DFT results

W2Ru3 in I4/mmm; DFT-PBEsol; mass per unit volume: 15.49 g cm⁻³; mean nearest-neighbour (NN) spacing: 2.676 Å; lattice constant a: 2.706 Å; unit cell dimension c: 19.64 Å; average of the 8 shortest interatomic distances from the Ru site: 2.673 Å
cubic perovskite BaRuO3 in Pm-3m; DFT-PBEsol; mass per unit volume: 7.559 g cm⁻³; mean nearest-neighbour (NN) spacing: 2.153 Å; lattice constant a: 3.977 Å; average of the 12 shortest interatomic distances from the Ba site: 2.812 Å; vs lab value: a = 4.006 Å (powder X-ray diffraction)
NiRhAl2 in P4/mmm; DFT-PBEsol; mass per unit volume: 7.169 g cm⁻³; mean nearest-neighbour (NN) spacing: 2.514 Å; lattice constant a: 2.931 Å; unit cell dimension c: 5.813 Å; average of the 14 shortest interatomic distances from the Rh site: 2.720 Å
Ta4VN5 in I4/m; DFT-PBEsol; mass per unit volume: 13.76 g cm⁻³; mean nearest-neighbour (NN) spacing: 2.123 Å; lattice constant a: 6.872 Å; unit cell dimension c: 4.317 Å; average of the 6 shortest interatomic distances from the Ta site: 2.189 Å
alpha-CuInSe2; DFT-PBE; mass per unit volume: 5.492 g cm⁻³; mean nearest-neighbour (NN) spacing: 2.498 Å; lattice constant a: 5.869 Å; unit cell dimension c: 11.81 Å; average of the 4 shortest interatomic distances from the In site: 2.658 Å; vs lab value: density 5.77 g/cm³ (chalcopyrite), a = 5.785, c = 11.56 Å (chalcopyrite, 298 K)
LaGaGe in I41md; DFT-r2SCAN; mass per unit volume: 6.646 g cm⁻³; mean nearest-neighbour (NN) spacing: 2.707 Å; lattice constant a: 4.403 Å; unit cell dimension c: 14.50 Å; average of the 3 shortest interatomic distances from the Ga site: 2.480 Å; vs lab value: a = 4.354, c = 14.581 Å (LaPtSi-type tetragonal, 300 K, powder XRD)
Ge2SbBiS5 in P3m1; rev-vdW-DF2; mass per unit volume: 5.138 g cm⁻³; mean nearest-neighbour (NN) spacing: 2.710 Å; lattice constant a: 3.909 Å; unit cell dimension c: 15.54 Å; average S-site bond length (first coordination sphere): 2.773 Å
Ru2CoNi in P3m1; DFT-PBEsol; mass per unit volume: 11.00 g cm⁻³; mean nearest-neighbour (NN) spacing: 2.492 Å; lattice constant a: 2.625 Å; unit cell dimension c: 8.093 Å; average of the 12 shortest interatomic distances from the Ru site: 2.595 Å
L12 Pd3Fe, -1.2% (001) biaxial strain; DFT-PBEsol; mass per unit volume: 11.23 g cm⁻³; mean nearest-neighbour (NN) spacing: 2.672 Å; shortest center-to-vertex distance in the Pd coordination polyhedron: 2.672 Å; longest Pd–X distance (X = first-shell neighbor): 2.710 Å; strain perpendicular to the (001) plane: 1.526 %
NbSTe in P-3m1; PBE+D3(BJ); mass per unit volume: 6.413 g cm⁻³; mean nearest-neighbour (NN) spacing: 2.563 Å; lattice constant a: 3.497 Å; unit cell dimension c: 12.35 Å; average of the 6 shortest interatomic distances from the Nb site: 2.627 Å
KLaWO4 in I4mm; DFT-PBE; mass per unit volume: 7.059 g cm⁻³; mean nearest-neighbour (NN) spacing: 2.124 Å; lattice constant a: 3.957 Å; unit cell dimension c: 12.80 Å; average of the 6 shortest interatomic distances from the W site: 2.019 Å
ordered SrHf0.5Zr0.5O3 in P4/mbm; DFT-PBEsol; mass per unit volume: 6.610 g cm⁻³; mean nearest-neighbour (NN) spacing: 2.175 Å; lattice constant a: 5.725 Å; unit cell dimension c: 8.292 Å
cubic CoSe2; DFT-PBEsol; mass per unit volume: 7.644 g cm⁻³; mean nearest-neighbour (NN) spacing: 2.371 Å; lattice constant a: 5.733 Å; average of the 6 shortest interatomic distances from the Co site: 2.371 Å; vs lab value: density 7.12 g/cm³ (trogtalite, calculated from X-ray cell), a = 5.85 Å (C2 (pyrite type))
ZrTiSi2 in Cmmm; DFT (LDA); mass per unit volume: 5.212 g cm⁻³; mean nearest-neighbour (NN) spacing: 2.613 Å; lattice constant a: 3.711 Å; lattice parameter b: 4.419 Å; unit cell dimension c: 7.587 Å; average of the 12 shortest interatomic distances from the Zr site: 2.871 Å
AlV3O6 in Pm; DFT-PBEsol; mass per unit volume: 4.608 g cm⁻³; mean nearest-neighbour (NN) spacing: 1.913 Å; lattice constant a: 5.494 Å; lattice parameter b: 3.077 Å; unit cell dimension c: 6.163 Å; conventional unit-cell parameter β: 107.5 deg
NaScSe2 in I41/amd; DFT-PBE; mass per unit volume: 4.087 g cm⁻³; mean nearest-neighbour (NN) spacing: 2.712 Å; lattice constant a: 5.621 Å; unit cell dimension c: 11.62 Å; average of the 4 shortest interatomic distances from the Na site: 2.820 Å
PtSeTe in P3m1, P3m1 ordering, 100% unlike pairs; r²SCAN+D3(BJ); mass per unit volume: 9.907 g cm⁻³; mean nearest-neighbour (NN) spacing: 2.604 Å
InGaCdO4 in R3m; DFT-PBEsol; mass per unit volume: 6.692 g cm⁻³; mean nearest-neighbour (NN) spacing: 2.040 Å; lattice constant a: 3.383 Å; unit cell dimension c: 27.11 Å; average of the 4 shortest interatomic distances from the Cd site: 2.159 Å
Na2SrSiS4 in I-4; DFT-r2SCAN; mass per unit volume: 2.417 g cm⁻³; mean nearest-neighbour (NN) spacing: 2.417 Å; vs lab value: Na2SrSiS4 (trigonal, R3c): density 2.638 g/cm³ (calculated from lattice parameters)
ordered Ge0.5Si0.5O2 in Ima2, at a pressure of 6 GPa; DFT-PBE; mass per unit volume: 2.979 g cm⁻³; mean nearest-neighbour (NN) spacing: 1.651 Å; shortest center-to-vertex distance in the Ge coordination polyhedron: 1.715 Å; longest Ge–X distance (X = first-shell neighbor): 1.738 Å; ΔV/V0: -26.95 %
ordered VS0.5Se0.5Te in P3m1; rev-vdW-DF2; mass per unit volume: 6.030 g cm⁻³; mean nearest-neighbour (NN) spacing: 2.556 Å; lattice constant a: 3.377 Å; unit cell dimension c: 13.05 Å; average of the 6 shortest interatomic distances from the V site: 2.569 Å
Cd2TiGeO6 in R3; DFT-PBE; mass per unit volume: 6.066 g cm⁻³; mean nearest-neighbour (NN) spacing: 1.977 Å; lattice constant a: 5.263 Å; unit cell dimension c: 15.11 Å; average of the 6 shortest interatomic distances from the Cd site: 2.366 Å
SnSi2C3 in Imm2; DFT-PBE; mass per unit volume: 3.906 g cm⁻³; mean nearest-neighbour (NN) spacing: 1.838 Å; lattice constant a: 2.814 Å; lattice parameter b: 3.150 Å; unit cell dimension c: 20.23 Å; average of the 2 shortest interatomic distances from the Sn site: 2.205 Å
rutile VO2 in P42/mnm, started as rutile; DFT-PBE; mass per unit volume: 4.612 g cm⁻³; mean nearest-neighbour (NN) spacing: 1.923 Å; lattice constant a: 4.586 Å; unit cell dimension c: 2.840 Å; min. NN distance for V: 1.923 Å; vs lab value: density 4.65 g/cm³ (C4 (rutile type)), a = 4.54 Å (rutile, X-ray diffraction)
ordered Hg0.5Zn0.5S in P-3m1; rev-vdW-DF2; mass per unit volume: 5.947 g cm⁻³; mean nearest-neighbour (NN) spacing: 2.440 Å; lattice constant a: 4.162 Å; unit cell dimension c: 12.29 Å; average of the 4 shortest interatomic distances from the S site: 2.536 Å
ordered Sr0.5Ca0.5Hf0.5Ti0.5O3 in F-43m; DFT-PBE; mass per unit volume: 5.771 g cm⁻³; mean nearest-neighbour (NN) spacing: 2.145 Å; lattice constant a: 8.031 Å; average of the 6 shortest interatomic distances from the Ti site: 1.959 Å
ordered ScGa0.5Al0.5O3 in Cm; DFT-PBEsol; mass per unit volume: 4.442 g cm⁻³; mean nearest-neighbour (NN) spacing: 1.909 Å; lattice constant a: 11.70 Å; lattice parameter b: 3.115 Å; unit cell dimension c: 5.818 Å; conventional unit-cell parameter β: 94.66 deg
ilmenite-type MgGeO3 in R-3; DFT-PBE; mass per unit volume: 4.769 g cm⁻³; mean nearest-neighbour (NN) spacing: 1.921 Å; lattice constant a: 5.011 Å; unit cell dimension c: 13.93 Å; average of the 3 shortest interatomic distances from the Ge site: 1.891 Å; vs lab value: density 4.97 g/cm³ (ilmenite), a = 4.936, c = 13.76 Å (ilmenite)
NaAgO in P4/nmm; DFT-PBEsol; mass per unit volume: 5.612 g cm⁻³; mean nearest-neighbour (NN) spacing: 2.392 Å
Mn2P in P-62m; DFT-PBEsol; mass per unit volume: 7.003 g cm⁻³; mean nearest-neighbour (NN) spacing: 2.293 Å; lattice constant a: 5.998 Å; unit cell dimension c: 3.216 Å; average Mn-site bond length (first coordination sphere): 2.502 Å; vs lab value: density 6.33 g/cm³, a = 6.081, c = 3.46 Å (Fe2P type)
FeTeO4 in Cmmm; DFT-PBEsol (remark: not the ground state); mass per unit volume: 5.979 g cm⁻³; mean nearest-neighbour (NN) spacing: 1.996 Å; lattice constant a: 6.496 Å; lattice parameter b: 6.683 Å; unit cell dimension c: 3.166 Å; average of the 2 shortest interatomic distances from the Te site: 1.971 Å
ReMoO6 in Cmmm; DFT-PBE; mass per unit volume: 5.237 g cm⁻³; mean nearest-neighbour (NN) spacing: 1.886 Å; lattice constant a: 7.393 Å; lattice parameter b: 12.82 Å; unit cell dimension c: 7.589 Å; average of the 6 shortest interatomic distances from the Re site: 1.884 Å